DFT results

[PBEsol+D3(BJ)] Ga2AlAs3 (space group P63mc, #186): electron effective mass = 0.06 mₑ
[PBE] V2CN (space group R-3m, #166), at the lattice parameters of Ti2CN: mean nearest-neighbour (NN) spacing = 2.117 Å, mean bond length between the V site and its 6 nearest neighbours = 2.147 Å
[MS2] YSc4Al2N7 (space group I4mm, #107) (remark: doubtful: the gap is so narrow that the bands may be crossed or inverted): calculated E_g^dir = 0.044 eV
[r²SCAN] monoclinic lanthanum tantalate, +0.5% uniaxial deformation along [010]: distance from O to its farthest first-shell neighbor = 2.050 Å, average lateral strain = -0.149 %
[SevenNet-0 (machine-learned potential)] zinc sulfide (space group P63mc, #186), shear strain of +3.38% between the [1-100] and [0001] directions: energy relative to the unstrained structure = 1.983 meV/atom, shearing stress = 0.923 GPa
[PET-OMAD-S (machine-learned potential)] tantalum disilicide (space group I4/mmm, #139): incompressibility = 173 GPa [experiment: TaSi2 (P6422): bulk modulus = 192.5 GPa (295 K, resonant ultrasound spectroscopy)]
[WC] TiBrCl (space group P4/nmm): total magnetic moment per atom = 0.67 μB per atom
[PBEsol] In3P2Sb (space group I-4m2, #119), pressure: 1.5 GPa: atomic volume = 27.6 Å³ per atom